DFT results

* FeSi-type RuSi: MACE-MPA-0 (machine-learned potential) atomic volume 13.2 Å3/atom
* ordered AlTe<sub>0.5</sub>Se<sub>0.5</sub> [R3m, #160], atomically thin sheet, 3L: SevenNet-l3i5+D3(BJ) (machine-learned potential) cleavage energy 0.24 J m-2
* Si<sub>3</sub>C [P3m1, #156], N<sub>C</sub> defect, 1-in-9 replacement: DFT-r2SCAN (remark: doubtful: it includes the strain energy of another functional's geometry) ΔE<sub>sub</sub> 0.17 eV
* LiCo2GaO4 [C2/m], (010) surface, 5.7 Å film: DFT-PBEsol mean nearest-neighbor separation 1.884 angstrom, film thickness (nucleus to nucleus) 6.207 angstrom, smallest interatomic separation 1.785 angstrom
* PdNiSi<sub>2</sub> [P2<sub>1</sub>/m, #11], (0 0 1) face, 17.5 Å slab: DFT-PBEsol surface energy per unit area 1.92 J m-2
* zinc-blende ZnSe [F-43m, #216], (1 1 0) face, 4.0 Å slab: DFT-PBE conduction band minimum below the vacuum level 3.30 eV; vs experiment: electron affinity = 4.12 eV ((110) face, photoemission ionisation energy minus band gap)
* ordered W<sub>0.25</sub>Mo<sub>0.75</sub>Te<sub>2</sub> [Pm, #6], Sb<sub>Te</sub> defect (site 1 of 8), 1-in-16 replacement: DFT-r2SCAN (remark: doubtful: it includes the strain energy of another functional's geometry) ΔE<sub>sub</sub> 0.98 eV
* hydrophilite (CaCl<sub>2</sub>): DFT-PBEsol (remark: doubtful: the cell's symmetry or starting geometry may have kept it from a lower structure) volumetric mass density 2.216 g/cm3, a 6.296 angstrom, lattice parameter b 6.390 angstrom, unit cell dimension c 4.133 angstrom; vs experiment: density = 2.15 g/cm³ (hydrophilite), a = 6.24, c = 4.2 Å (on the paper's own axes)
* alpha-BeCl2 [Ibam]: PBE+D3(BJ) mean clamped-ion dielectric constant 2.650, polarization-averaged long-wavelength refractive index 1.628; vs experiment: BeCl2 (phase not stated): refractive index = 1.719 (293 K)
* L21 MnNi<sub>2</sub>Sn, (1 1 0) face, 8.4 Å slab: DFT-r2SCAN (remark: doubtful: it includes the strain energy of another functional's geometry) surface energy per unit area 1.28 J m-2
* ordered Hf<sub>0.5</sub>Zr<sub>0.5</sub>O<sub>2</sub> [P2<sub>1</sub>, #4], (0 0 1) face, 10.5 Å slab: MACE-MPA-0 (machine-learned potential) surface energy per unit area 2.32 J m-2
* MoPt2-type WPt<sub>2</sub>: r²SCAN+SOC near-Fermi-level density of states (DOS, window half-width ≈ 0.4 eV) 0.495 states/eV per atom
* NiCuIn [P3m1, #156], (11-20) face, 6.3 Å slab: DFT (LDA) calculated energy gap 0.00 eV
* PtSn<sub>4</sub> [Ccce, #68], (1 1 0) face, 8.3 Å slab: SevenNet-l3i5 (machine-learned potential) surface energy per unit area 0.42 J m-2
* Na2Re2AsP [P4mm], neutral Re vacancy, under +3% of biaxial strain in the (001) plane, 24-atom cell: DFT-PBEsol near-Fermi-level density of states (DOS, window half-width ≈ 0.4 eV) 0.543 states/eV per atom
* BiSbTe<sub>3</sub> [C2/m, #12], atomically thin sheet, 1 monolayer: PET-OMAD-S+D3(BJ) (machine-learned potential) formation energy -0.03 eV/atom
* ordered Ba<sub>0.5</sub>Sr<sub>0.5</sub>ZrO<sub>3</sub> [Amm2, #38]: AM05 atomic volume 14.4 Å3/atom
* Mg<sub>5</sub>ZnO<sub>6</sub> [C2/m, #12], V<sub>O</sub><sup>×</sup> defect (next to 4 Mg and 2 Zn), 24-atom supercell, referenced to the pure elements: DFT-PBEsol formation energy E<sub>f</sub> 5.64 eV
* HgS [P3221], Sb substituting for S, 1 in 12: MACE-MPA-0 (machine-learned potential) ΔE<sub>sub</sub> 0.82 eV
* m-Li<sub>2</sub>ZrO<sub>3</sub>, (0 1 0) face, 4.5 Å slab: DFT-PBE conduction band minimum below the vacuum level 2.96 eV
* InSbSeTe<sub>2</sub> [R3m, #160]: DFT (LDA) atomic volume 28.7 Å3/atom
* NiSi<sub>2</sub> [Fm-3m, #225], (1 1 0) face, 9.6 Å slab: DFT-PBE surface energy per unit area 1.12 J m-2
* Sb2Se2Te [R3m], sheet, 3 layers: DFT-HSE06 calculated smallest direct gap 0.229 eV
* Zn2HgSeTe2 [I-4m2], Li substituting for Hg, 1 in 5: PBE+D3(BJ) ΔE<sub>sub</sub> -1.02 eV